Computed values

Sb4Te3 (space group R-3m), at 1.5 GPa by HSE06+D3(BJ) → theoretical band gap 0.00 eV
MgInIBrCl (space group Pmmm) by hybrid DFT (HSE06) → theoretical band gap 2.90 eV
MgY3C (space group Pm-3m), on the lattice of MgY3O by SCAN → theoretical band gap 0.00 eV
PdAl2 (space group P-62m) by optPBE-vdW → theoretical band gap 0.00 eV
Ru2Al3 (space group I4/mmm) by MS2 → theoretical band gap 0.00 eV
TiSe₂ (space group Pbcn) by hybrid DFT (HSE06) → theoretical band gap 0.55 eV; vs measured: TiSe2 (1T, normal state (1x1x1), P-3m1): band gap 0.08 eV (300 K, ARPES)
cubic Na₃Sb (space group Fm-3m), +2.25% (001) biaxial strain by DFT-LDA → theoretical band gap 0.57 eV; vs measured: Na3Sb (hexagonal, Na3As type, P63/mmc): band gap 1.1 eV (n-type)
MgTl₂SnS₄ (space group I-42m) by hybrid DFT (HSE06) → theoretical band gap 1.49 eV